Calculated properties

ordered In$_{0.5}$Al$_{0.5}$YN$_2$ (P3m1), (11$\bar{2}$0)-oriented surface, t$_{film}$ = 3.6 Å | HSE06@PBE | VBM depth below vacuum: 4.47 eV
Ba$_5$P$_4$ (Pnma), (001)-oriented surface, t$_{film}$ = 8.4 Å | PBEsol | VBM depth below vacuum: 2.20 eV
BiSbSeTe$_2$ (R3m), 2D sheet, 2 ML | HSE06@PBE (remark: doubtful) | VBM depth below vacuum: 4.93 eV
Ga$_2$AlAsSb$_2$ (Imm2), (100)-oriented surface, t$_{film}$ = 8.5 Å | LAK | VBM depth below vacuum: 4.85 eV
ZnTe (F$\bar{4}$3m), (110)-oriented surface, t$_{film}$ = 13.1 Å | PBE | VBM depth below vacuum: 5.19 eV [observed: ionisation energy 5.75 eV ((110) face)]
Pb$_3$SnI$_8$ (P2/m), 2D sheet, layer number N = 1 | r2SCAN+D3(BJ) | VBM depth below vacuum: 6.19 eV
ordered Sn$_{0.5}$Ge$_{0.5}$O$_2$ (P$\bar{4}$2$_1$m), (100)-oriented surface, t$_{film}$ = 9.2 Å | PBE+D3(BJ) | VBM depth below vacuum: 7.74 eV
MoSeTe (P3m1), 2D sheet, 2 ML | HSE06@PBE (remark: doubtful) | VBM depth below vacuum: 5.63 eV